Calculated properties

We ran spline MEAM (force field) on bcc Mo (-1.6% biaxial strain in the (001) plane) and found that its ΔE vs. the undeformed cell is 12.34 meV per atom and its direction-averaged in-plane stress σip (positive for tension) is -7.901 GPa.
When ordered Zr0.5Hf0.5C in P4/mmm is calculated with SCAN (remark: doubtful: it includes the strain energy of another functional's geometry), the formation energy per atom is -1.07 eV/atom.
When BN in F-43m (-1% biaxial strain in the (111) plane) is calculated with PBEsol, the average volume per atom is 5.8 Å3/atom. When unstrained BN (F-43m) is measured, the volume is 5.91 Å³/atom (diffraction).
We ran PET-OMAD-S (machine-learned potential) on HfS2 in P21/c and found that its bulk modulus K is 68 GPa. As measured, HfS2 (P-3m1) has a bulk modulus of 31.9 GPa.
When the Co-Pt-Ni-Al compound CoPtNiAl3 in P4mm is calculated with PBEsol, the average volume per atom is 12.4 Å3/atom.
We ran r2SCAN on HfRuN in P3m1 and found that its θD from the mean sound velocity is 315.9 K.
We ran PET-OMAD-S (machine-learned potential) on ordered Zn0.5Cd0.5Te in P-4m2 and found that its average volume per atom is 31.0 Å3/atom.
When FeAs2 in Pnnm is calculated with PBEsol (remark: without LO-TO splitting), the top zone-centre optical mode is 342 cm⁻¹.
We ran r2SCAN on ordered W0.25Mo0.75 in P4/mmm and found that its resistivity–mean free path product in the basal plane is 7.261 10⁻¹⁶ Ω m² and its c-axis resistivity scaling figure of merit (ρ0λ) is 7.661 10⁻¹⁶ Ω m².
We ran PBEsol on the Ru-Cu compound Ru3Cu in P-6m2 and found that its minimum optical phonon frequency ω_min at the Γ point (imaginary modes negative) is 105.8 cm⁻¹, its e-ph resistivity at room temperature (I ∥ ab) is 8.503 μΩ·cm, its phonon-limited resistivity along the c axis at room temperature is 13.37 μΩ·cm, its electron-phonon coupling parameter is 0.359 and its electron mean free path λ (300 K) is 7.405 nm.
We ran PBEsol on α-Zr in P63/mmc (+1% biaxial strain in the (0001) plane) and found that its resistivity ρ at 300 K is 50.3 μΩ·cm. In the lab, unstrained Zr (hcp, P63/mmc) shows a resistivity of 40 μΩ cm (293 K).
When D022 TlPd3 is calculated with PBEsol, the volumetric mass density is 13.49 g/cc, the mean distance to the closest neighbouring atom is 2.796 angstrom, the unit-cell parameter a is 4.139 angstrom, the lattice constant c is 7.523 angstrom and the average of the 12 shortest interatomic distances from the Tl site is 2.840 angstrom. In the lab, it shows a = 4.146, c = 7.497 Å (diffraction).